DFT results

PbHfO3 (lead hafnate) (P4mm) (ε_[001] = -1.6%, uniaxial) was studied in PBEsol, where its calculated smallest direct gap equals 2.461 eV. Experimentally, unstrained PbHfO3 (perovskite, Pbam) has a band gap of 3.4 eV (optical measurement). HfN2Zr (P4/mmm) (using the ZrTiN2 cell parameters) was studied in PBEsol, where its density of states within about 0.2 eV of the Fermi level equals 0.273 states/eV per atom and its mean Fermi velocity equals 11.19 10⁵ m/s. Within LAK, PbMgSe2 (P3m1) (at 2 GPa) is found to have a volume of 32 Å³/atom. Within optB86b-vdW, tetragonal AIS (-3% (110) biaxial strain) is found to have a mean electron mass of 0.08 m_e. face-centered cubic palladium was studied in EAM (force field), where its bulk modulus equals 195 GPa. Experiment gives Pd (Fm-3m) a bulk modulus of 190 GPa (powder, X-ray diffraction in a diamond anvil cell to 80 GPa). alpha-tin was studied in PBE, where its density of states within about 0.2 eV of the Fermi level equals 0.080 states/eV per atom, its shear modulus (Hill average) equals 20.26 GPa, its Young's modulus (Hill average) equals 51.31 GPa, its elastic constant C11 equals 55.90 GPa, its elastic constant C12 equals 26.92 GPa and its elastic constant C44 equals 25.37 GPa. In experiments on it, the C11 is 69 GPa (semiconducting form), the C12 is 29.3 GPa (gray tin) and the C44 is 36.2 GPa (gray tin). In experiments on Sn (I41/amd), the shear modulus is 18 GPa. In experiments on Sn (tetragonal, I41/amd), the Young's modulus is 54.3 GPa (polycrystal). Ge3SnTe4 (Cmmm) was studied in PET-OMat-S (machine-learned potential), where its energy of formation equals -0.1 eV/atom. O3PtZn (Cmcm) (at 2 GPa) was studied in r²SCAN, where its volume equals 10 Å³/atom.